Simulation summary

NaLiAsPN4 (I-4) was studied in revPBE (remark: doubtful: it includes the strain energy of another functional's geometry), where its ΔEf equals -0.3 eV/atom.

Si5CGe4 (Imm2) was studied in MACE-MPA-0 (machine-learned potential), where its ΔEf equals 0.2 eV/atom.

A 2D slab of ordered Hf0.5Zr0.5Se3 was studied in DFT-PBEsol, where its ΔEf equals -1.0 eV/atom.

Within MACE-MPA-0 (machine-learned potential), Sn4S3Se3Te2 (Pm) (remark: doubtful: it relaxed to a cell whose proportions differ from the given one's by over 8%) is found to have a ΔEf of -0.3 eV/atom.

Within optB86b-vdW, B2 ScRu (Pm-3m) (remark: doubtful: it includes the strain energy of another functional's geometry) is found to have a ΔEf of -0.5 eV/atom. Experiment gives ScRu (Pm-3m) a formation enthalpy of -89 kJ/mol (powder, direct synthesis calorimetry).

Mg3As2P4 (P-43m) was studied in WC, where its ΔEf equals -0.1 eV/atom.

Ge3Si2C (P3m1) was studied in PBE+D3 (remark: doubtful: it includes the strain energy of another functional's geometry), where its ΔEf equals 0.4 eV/atom.

SnHf3O8 (Immm) was studied in DFT-PBEsol, where its ΔEf equals -3.2 eV/atom.

ordered Sn0.5Si0.5O2 (I41/amd) was studied in DFT-PBE, where its ΔEf equals -2.0 eV/atom.

Within PET-MAD-S 1.6 (machine-learned potential), Ba2PtH6 (Cmce) is found to have a ΔEf of -0.6 eV/atom.

GaAlInP2As (Cm) was studied in DFT-r2SCAN, where its ΔEf equals -0.5 eV/atom.

Within PBE+D3(BJ), gamma-Ge3N4 (Fd-3m) (remark: doubtful: it includes the strain energy of another functional's geometry) is found to have a ΔEf of -0.1 eV/atom. Measurements on Ge3N4 (phase not stated) find a formation enthalpy of -61.9 kJ/mol (298 K).

Within DFT-PBEsol, Sr2CN2Cl2 (C2/m) is found to have a ΔEf of -1.6 eV/atom.

Within MACE-MPA-0 (machine-learned potential), CaMgRh4O8 (F-43m) is found to have a ΔEf of -1.4 eV/atom.

Within DFT-PBE, Cu3NbSeS3 (R3m) is found to have a ΔEf of -0.6 eV/atom.

Within PET-OMAD-S (machine-learned potential), Ga7As4Sb3 (R3) is found to have a ΔEf of -0.2 eV/atom.

Ge2As2O (Cmc21) was studied in DFT-PBE (remark: doubtful: it includes the strain energy of another functional's geometry), where its ΔEf equals -0.4 eV/atom.

Within optB88-vdW, FeOCl (Pmmn) (remark: not the ground state) is found to have a ΔEf of -1.2 eV/atom. In experiments on it, the formation enthalpy is -411 kJ/mol (powder, 298.15 K, HCl solution calorimetry).

Within PET-MAD-S 1.6 (machine-learned potential), Al2In3P3Sb2 (Cm) is found to have a ΔEf of -0.4 eV/atom.

Cd3F2BrCl3 (Fmm2) was studied in PBEsol+D3(BJ), where its ΔEf equals -1.3 eV/atom.

Mo4SSeTe6 (Pm) was studied in DFT (LDA), where its ΔEf equals -0.4 eV/atom.

Within DFT (LDA), Sc2InN3 (Immm) (remark: doubtful: it includes the strain energy of another functional's geometry) is found to have a ΔEf of -1.7 eV/atom.

Within PBE+D4, Ga4PAs2Sb (R3m) (remark: doubtful: it includes the strain energy of another functional's geometry) is found to have a ΔEf of -0.2 eV/atom.

Within SevenNet-l3i5 (machine-learned potential), InAlO3 (Cc) is found to have a ΔEf of -2.2 eV/atom.